trigonal BiNbO₄ (P3₂) by r²SCAN => V/N 19.7 Å³/atom; vs experimental value: BiNbO4 (P-1): volume = 13.55 Å³/atom (diffraction)
monoclinic BaYNiO₄ (C2/m) by HSE06 => V/N 13.3 Å³/atom
tetragonal VFe₃Al₄ (I4/mmm) by r²SCAN => V/N 13.3 Å³/atom
rhombohedral LiCoNi₄Ga₂ (R3̄m) by PBEsol => V/N 11.1 Å³/atom
orthorhombic MoFe₃Al₆Si₂ (C222), no spin by r²SCAN => V/N 12.8 Å³/atom
orthorhombic BiGa₃O₆ (Pbcm) by r²SCAN => V/N 10.9 Å³/atom
NaTiHg (Cmcm) by r²SCAN => V/N 21.8 Å³/atom
monoclinic TaW₂N₅ (Pc) by r²SCAN => V/N 12.1 Å³/atom
Ti2CoNi3ZnGa (R3m) by r²SCAN => V/N 12.4 Å³/atom
monoclinic U₃N₅ (C2/c) by r²SCAN => V/N 14.2 Å³/atom
FePdSnGeS4 (P1) by r2SCAN+rVV10 => V/N 20.3 Å³/atom
monoclinic BaGeO₂(SO₄) (P2₁/c) by r²SCAN => V/N 14.6 Å³/atom
Hf2TiNbGe2 (P-4m2) by r²SCAN => V/N 17.9 Å³/atom
monoclinic NaCu₃MnTeO₆ (C2) by r2SCAN+U => V/N 13.1 Å³/atom
monoclinic HfIrSiTe₆ (P2₁/m) by r2SCAN+rVV10 => V/N 28.1 Å³/atom
LaCu7O12 (Im-3) by r2SCAN+U => V/N 9.7 Å³/atom